Computed values

ordered W<sub>0.25</sub>Mo<sub>0.75</sub>S<sub>2</sub> (Pmm2), Bi on the Mo site (site 2 of 3), 1/6 substitution | PBE+D3(BJ) | substitution energy 6.3 eV
Y6TaNbO14 (C2/m) | MACE-MPA-0 (machine-learned potential) | shear modulus (Hill average) 86.14 GPa | Young's modulus (Hill average) 218.6 GPa | highest zone-centre vibration of the computed cell 817.5 cm⁻¹ | Poisson's ratio (Hill average) 0.269 | longitudinal speed of sound in a polycrystal 6.893 km/s | transverse speed of sound in a polycrystal 3.876 km/s
arsenopyrite iron sulfarsenide, (010) surface plane, 14.0 Å thin film | DFT-r2SCAN (remark: doubtful) | calculated smallest direct gap 0.378 eV; vs expt.: bulk FeAsS (P21/c): band gap = 0.78 eV
AlMn<sub>2</sub>As (P2<sub>1</sub>), (100) surface plane, 14.1 Å thin film | DFT (LDA) | density of states within about 0.2 eV of the Fermi level 0.793 states/eV per atom | spin polarisation near the Fermi level -2.34 % | largest spin moment on one atom 2.852 μB
FeLiP (P4/nmm) | DFT-PBEsol | lattice constant a 3.660 Å | lattice constant c 5.867 Å; vs expt.: a = 3.692, c = 6.031 Å (powder X-ray diffraction)
cadmium metal (Cd) (Fm-3m), (001) surface plane, 9.0 Å thin film | DFT-PBE | work function 4.0 eV; vs expt.: Cd (hexagonal close-packed, P63/mmc): work function = 4.07 eV (photoelectric)
ordered Ge<sub>0.25</sub>Si<sub>0.75</sub> (P3m1), Ga on the Ge site (next to 1 Ge and 3 Si), 1/9 substitution | DFT-PBE | lattice constant a 3.896 Å | lattice constant c 19.43 Å | mean distance from the doped site to its 4 nearest neighbours 2.424 Å | change in volume per atom 0.077 %
SrLi<sub>4</sub> (P6<sub>3</sub>/mmc), neutral Li vacancy (next to 12 Li), 30-atom host supercell, Li-rich regime | MACE-MPA-0 (machine-learned potential) | defect formation energy 0.3 eV